Calculated properties

DFT-HSE06 run on K2ZrP2O8 in P-3, trigonal finished: theoretical least direct gap = 6.68 eV
DFT-r2SCAN run on ordered Zr0.5Ti0.5Ni in Amm2, orthorhombic finished: bulk modulus = 152 GPa
DFT-r2SCAN run on MgZnO2 in Pna21 finished: density = 4.28 g/cm³, energy above competing phases = 52 meV/atom, cohesive energy = 4.47 eV/atom
HSEsol run on Zn15InGe15BiSb32 in P1 finished: volume = 28.6 Å³/atom
HSE06 with spin-orbit coupling where it matters, averaged at 300 K, over all directions run on BeCu2SiSe2S2 in Pc, monoclinic finished: mean hole mass in HSE06 = 0.91 mₑ
r2SCAN+rVV10 run on Ti3Hf2GaBiPbO16 in P-1, triclinic finished: volume = 11.0 Å³/atom
DFT-HSE06 run on BiAl(BO3)2 in R-3 finished: theoretical band gap = 5.64 eV
r2SCAN+rVV10 run on Mo2Ta7InN10 in P-6m2, hexagonal finished: bulk modulus = 315 GPa
DFT-r2SCAN run on Nb9Li7O18 in P-62m, hexagonal finished: mean surface energy of the equilibrium shape = 0.67 J/m², share of the equilibrium shape on its main form of face = 71 %, flatness of the equilibrium shape = 5.04, elongation of the equilibrium shape = 1, sphericity of the equilibrium shape = 0.62, formation energy of a 5 nm particle = -2.505 eV per atom
DFT-r2SCAN run on NiTa in P4/nmm, tetragonal finished: shear modulus = 87 GPa, Young's modulus = 232 GPa
DFT-HSE06 run on NbLiSeS in R3m, rhombohedral finished: theoretical least direct gap = 1.90 eV, theoretical band gap with spin-orbit coupling = 1.07 eV
DFT-r2SCAN run on MoVZn2LiO8 in R3, rhombohedral finished: volume = 14.8 Å³/atom
DFT-r2SCAN run on barium oxide (0001) in P63/mmc, hexagonal finished: semilocal ionisation energy = 3.07 eV, semilocal electron affinity = 0.54 eV [lab value: BaO (Fm-3m): ionisation energy 5 eV (photoemission threshold), electron affinity 0.57 eV (powder, quoted from Tsou and Hensley)]
DFT-r2SCAN run on hafnium trifluoride in Pnma, orthorhombic finished: magnetic moment = 0.00 μB/atom
r2SCAN+rVV10 run on In2AuCsS4 in P-3m1, trigonal, elements: Au and Cs finished: energy of the cheapest swap of Au and Cs = 1.06 eV
HSEsol run on Ba24IrSb7B8O24 in P-3m1, trigonal finished: formation energy = -2.41 eV/atom